HoAgSn intermetallic (P6_3mc, hexagonal) was studied in DFT (r2SCAN), where its shear modulus equals 46.1 GPa, its Young's modulus of elasticity equals 116 GPa, its Poisson's ratio equals 0.26, its density equals 9.27 g/cm3, its hydrostatic bulk modulus equals 78.8 GPa and its universal elastic anisotropy (AU) equals 0.19.

Within DFT (r2SCAN), the hafnium nitride Hf3N (R-3c, rhombohedral) is found to have a shear modulus of 87.7 GPa, a Young's modulus of elasticity of 223 GPa, a Poisson's ratio of 0.27, a density of 13.2 g/cm3, a hydrostatic bulk modulus of 160 GPa and a universal elastic anisotropy (AU) of 0.10.

Ba2Zn(PO4)2 (C2/m, monoclinic) was studied in DFT (r2SCAN), where its shear modulus equals 23.2 GPa, its Young's modulus of elasticity equals 62.5 GPa, its Poisson's ratio equals 0.34, its density equals 4.18 g/cm3, its hydrostatic bulk modulus equals 65.1 GPa and its universal elastic anisotropy (AU) equals 2.7.

Within DFT (r2SCAN), the aluminum hydride AlH3 (Pnnm, orthorhombic) is found to have a shear modulus of 32.3 GPa, a Young's modulus of elasticity of 78.8 GPa, a Poisson's ratio of 0.22, a density of 1.31 g/cm3, a hydrostatic bulk modulus of 47.0 GPa and a universal elastic anisotropy (AU) of 0.67. Experimentally, AlH3 (R-3c) has a density of 1.48 g/cm³ and a bulk modulus of 40 GPa (synchrotron powder XRD under pressure).

Within DFT (r2SCAN), SrLaRu2Ge2 (P4mm) is found to have a shear modulus of 35.8 GPa, a Young's modulus of elasticity of 88.2 GPa, a Poisson's ratio of 0.23, a density of 6.98 g/cm3, a hydrostatic bulk modulus of 43.0 GPa and a universal elastic anisotropy (AU) of 2.5.

Within DFT (r2SCAN), the strontium rhodium antimonide SrRh4Sb2 (P4_2/mnm, tetragonal) is found to have a shear modulus of 55.9 GPa, a Young's modulus of elasticity of 148 GPa, a Poisson's ratio of 0.32, a density of 9.29 g/cm3, a hydrostatic bulk modulus of 139 GPa and a universal elastic anisotropy (AU) of 0.77.

Within DFT (r2SCAN), the yttrium manganese gallium carbide YMn2GaC (Cmcm, orthorhombic) is found to have a shear modulus of 64.2 GPa, a Young's modulus of elasticity of 157 GPa, a Poisson's ratio of 0.22, a density of 6.11 g/cm3, a hydrostatic bulk modulus of 92.9 GPa and a universal elastic anisotropy (AU) of 0.21.

the lanthanum germanide La4Ge3 (I-43d, cubic) was studied in DFT (r2SCAN), where its shear modulus equals 30.3 GPa, its Young's modulus of elasticity equals 76.1 GPa, its Poisson's ratio equals 0.25, its density equals 6.19 g/cm3, its hydrostatic bulk modulus equals 51.8 GPa and its universal elastic anisotropy (AU) equals 0.16.

Ba(O2)2 (P2_1/c, monoclinic) was studied in DFT (r2SCAN), where its shear modulus equals 14.8 GPa, its Young's modulus of elasticity equals 38.2 GPa, its Poisson's ratio equals 0.29, its density equals 3.94 g/cm3, its hydrostatic bulk modulus equals 27.5 GPa and its universal elastic anisotropy (AU) equals 1.0.

Ti3Sb (Cmcm) was studied in DFT (r2SCAN), where its shear modulus equals 54.2 GPa, its Young's modulus of elasticity equals 141 GPa, its Poisson's ratio equals 0.30, its density equals 6.21 g/cm3, its hydrostatic bulk modulus equals 118 GPa and its universal elastic anisotropy (AU) equals 0.30.

tetrarooseveltite (BiAsO4) was studied in DFT (r2SCAN), where its shear modulus equals 43.0 GPa, its Young's modulus of elasticity equals 117 GPa, its Poisson's ratio equals 0.36, its density equals 7.60 g/cm3, its hydrostatic bulk modulus equals 141 GPa and its universal elastic anisotropy (AU) equals 1.8. As measured, it has a density of 7.64 g/cm³ (tetrarooseveltite, scheelite type, from X-ray cell).

Ba5Dy8Zn4O21 (I4/m) was studied in DFT (r2SCAN), where its shear modulus equals 62.7 GPa, its Young's modulus of elasticity equals 163 GPa, its Poisson's ratio equals 0.30, its density equals 7.97 g/cm3, its hydrostatic bulk modulus equals 134 GPa and its universal elastic anisotropy (AU) equals 0.58.

the yttrium hafnium nitride Y2HfN3 (I4/mmm, tetragonal) was studied in DFT (r2SCAN), where its shear modulus equals 147 GPa, its Young's modulus of elasticity equals 353 GPa, its Poisson's ratio equals 0.20, its density equals 8.18 g/cm3, its hydrostatic bulk modulus equals 197 GPa and its universal elastic anisotropy (AU) equals 0.03.

Within DFT (r2SCAN), the titanium niobium carbide TiNbC2 (P4/mmm, tetragonal) is found to have a shear modulus of 215 GPa, a Young's modulus of elasticity of 517 GPa, a Poisson's ratio of 0.20, a density of 6.37 g/cm3, a hydrostatic bulk modulus of 290 GPa and a universal elastic anisotropy (AU) of 0.06.

HfMnFe intermetallic (Imma, orthorhombic) was studied in DFT (r2SCAN), where its shear modulus equals 83.4 GPa, its Young's modulus of elasticity equals 206 GPa, its Poisson's ratio equals 0.23, its density equals 11 g/cm3, its hydrostatic bulk modulus equals 127 GPa and its universal elastic anisotropy (AU) equals 0.18.

Within DFT (r2SCAN), Ti4NbB6 (Cmmm) is found to have a shear modulus of 215 GPa, a Young's modulus of elasticity of 494 GPa, a Poisson's ratio of 0.15, a density of 5.18 g/cm3, a hydrostatic bulk modulus of 235 GPa and a universal elastic anisotropy (AU) of 0.13.

Within r2SCAN+U, Sr4Nb3VO12 (Im-3m) is found to have a shear modulus of 95.9 GPa, a Young's modulus of elasticity of 242 GPa, a Poisson's ratio of 0.26, a density of 5.60 g/cm3, a hydrostatic bulk modulus of 170 GPa and a universal elastic anisotropy (AU) of 0.22.

Within DFT (r2SCAN), Mg8PtZn2 (C2/m) is found to have a shear modulus of 30.3 GPa, a Young's modulus of elasticity of 76.0 GPa, a Poisson's ratio of 0.25, a density of 4.07 g/cm3, a hydrostatic bulk modulus of 50.8 GPa and a universal elastic anisotropy (AU) of 0.90.

BaSrMgSbP (Cmc2_1, orthorhombic) was studied in r2SCAN+rVV10, where its shear modulus equals 24.5 GPa, its Young's modulus of elasticity equals 61.1 GPa, its Poisson's ratio equals 0.24, its density equals 4.17 g/cm3, its hydrostatic bulk modulus equals 39.3 GPa and its universal elastic anisotropy (AU) equals 0.48.

the manganese antimonide MnSb (Pmma, orthorhombic) was studied in DFT (r2SCAN), where its shear modulus equals 27.1 GPa, its Young's modulus of elasticity equals 67.5 GPa, its Poisson's ratio equals 0.24, its density equals 6.65 g/cm3, its hydrostatic bulk modulus equals 43.2 GPa and its universal elastic anisotropy (AU) equals 0.55. Experiment gives MnSb (hexagonal, P63/mmc) a density of 6.9 g/cm³ (298 K).

Ba2Ru2As2N (C2/m, monoclinic) was studied in DFT (r2SCAN), where its shear modulus equals 38.4 GPa, its Young's modulus of elasticity equals 98.2 GPa, its Poisson's ratio equals 0.28, its density equals 6.95 g/cm3, its hydrostatic bulk modulus equals 72.3 GPa and its universal elastic anisotropy (AU) equals 0.73.

Within DFT (r2SCAN), the strontium nickel phosphide SrNi2P2 (I4/mmm, tetragonal) is found to have a shear modulus of 43.2 GPa, a Young's modulus of elasticity of 110 GPa, a Poisson's ratio of 0.27, a density of 5.28 g/cm3, a hydrostatic bulk modulus of 77.9 GPa and a universal elastic anisotropy (AU) of 1.0.

Within DFT (r2SCAN), Y2RhIr (P4/mmm) is found to have a shear modulus of 35.4 GPa, a Young's modulus of elasticity of 97.2 GPa, a Poisson's ratio of 0.37, a density of 9.86 g/cm3, a hydrostatic bulk modulus of 128 GPa and a universal elastic anisotropy (AU) of 0.71.

Within DFT (r2SCAN), the magnesium palladium silicide Mg2Pd2Si3 (C2/m, monoclinic) is found to have a shear modulus of 44.3 GPa, a Young's modulus of elasticity of 118 GPa, a Poisson's ratio of 0.33, a density of 5.17 g/cm3, a hydrostatic bulk modulus of 116 GPa and a universal elastic anisotropy (AU) of 1.0.